Calculated properties

formula	space group	case	functional	remark	result	lab value
PtAgRu₆	P2/m	cell parameters taken from CoAgRu₆	DFT (PBEsol)	-	Debye temperature from elastic wave velocities 496.9 K	-
PbSeS	P2/m	-	MACE-MPA-0 (machine-learned potential)	-	formation energy -0.29 eV/atom	-
VW₃Se₈	Pmm2	under biaxial strain of -1.5% in the (010) plane	r²SCAN+D3(BJ)	-	distance from selenium to the furthest atom in its first coordination sphere 2.523 Å; relative change in the (010) interplanar spacing 0.609 %	-
Bi₂YS₄Cl	C2/m	at a pressure of 1 GPa	HSE06 hybrid DFT	-	calculated energy gap 2.48 eV	-
Zn3Hg2SeTe4	R3m	-	Stillinger-Weber (force field)	-	lowest optical-branch frequency at the BZ center (negative for an imaginary mode) 26.35 cm⁻¹	-
Mg₃Nb₂S₈	C2/m	-	DFT (PBEsol)	-	formation energy -1.03 eV/atom	-
Sr₂CoO₃H	Immm	-	r2SCAN meta-GGA	-	average DOS within approximately ±0.2 eV of the Fermi level 0.252 states/eV per atom; spin polarization near EF -55.37 %; Voigt–Reuss–Hill shear modulus 69.50 GPa; Young's modulus (Voigt–Reuss–Hill average) 168.6 GPa; maximum atom-resolved spin moment 1.077 Bohr magnetons; Poisson's ratio from the Hill-averaged bulk and shear moduli 0.213	-
TaAu₃	P6̄m2	-	r2SCAN meta-GGA	-	V/N 17.7 Å³ per atom	-
TeS	P1	-	DFT (PBEsol)	-	Voigt–Reuss–Hill shear modulus 16.35 GPa; Young's modulus (Voigt–Reuss–Hill average) 40.67 GPa; Poisson's ratio from the Hill-averaged bulk and shear moduli 0.244; aggregate compressional wave velocity VP 3.089 km/s; polycrystalline shear wave velocity 1.798 km/s	-
ZnAl2Se4	R-3m	-	r²SCAN+D3(BJ)	-	V/N 23.2 Å³ per atom	ZnAl2Se4 (I-4): volume = 23.58 Å³/atom (diffraction)
perfluoronaphthalene (C₁₀F₈)	-	under uniaxial strain of +1.6% in the [010] direction	r²SCAN+D3(BJ)	-	calculated energy gap 3.28 eV	-
ZrV₂CrC₄	R3m	-	MACE-MPA-0 (machine-learned potential)	without LO-TO splitting	highest-frequency Γ mode without LO–TO splitting 643 cm⁻¹	-
In₅AlAs₆	Pm	-	PET-MAD-S 1.6 (machine-learned potential)	-	bulk elastic modulus 57 GPa	-
In₅P₂N₂Sb	C2	-	DFT (PBEsol)	-	formation energy 0.01 eV/atom	-
LiLaO₂	P4/nmm	cell parameters taken from LiYO₂	DFT (PBEsol)	-	elastic tensor component C11 242.4 GPa; elastic tensor component C12 147.8 GPa; elastic tensor component C13 131.5 GPa; elastic tensor component C33 284.8 GPa; elastic tensor component C44 -91.93 GPa	-
Cs2Rb2Au2PAs	Pm	-	PET-OMat-S (machine-learned potential)	-	bulk elastic modulus 14 GPa	-
Li₄CuBr₅	R3m	-	HSE12	-	calculated lowest direct band-gap energy E_dir 3.847 eV	-
ZrTaSe₄	C2/m	-	rev-vdW-DF2	-	formation energy -1.06 eV/atom	-
MnCu₄Hg₅	P4/mmm	-	DFT-LDA	-	formation energy 0.16 eV/atom	-
CoAu₂In₂	P3m1	-	HSE06 hybrid DFT	doubtful	formation energy -0.16 eV/atom	-
UV₂	Fd3̄m	under uniaxial strain of +4.5% in the [001] direction	r²SCAN+SOC	-	V/N 16.3 Å³ per atom	-
NaAuTe₂	C2/m	under biaxial strain of +1% in the (001) plane	HSE06 hybrid DFT	-	average DOS within approximately ±0.2 eV of the Fermi level 0.142 states/eV per atom	-
Zn₅Sc₃	Cmmm	-	r2SCAN meta-GGA	without LO-TO splitting	highest-frequency Γ mode without LO–TO splitting 256 cm⁻¹	-
Ce₂PdRh₅B₂	I4/mmm	-	DFT (PBEsol)	-	D_calc 10.35 g/cm^3; mean nearest-neighbor separation 2.268 Å; cell length a 5.936 Å; lattice constant c 8.407 Å; average distance from the Pd site to its 2 nearest neighbors 2.130 Å	-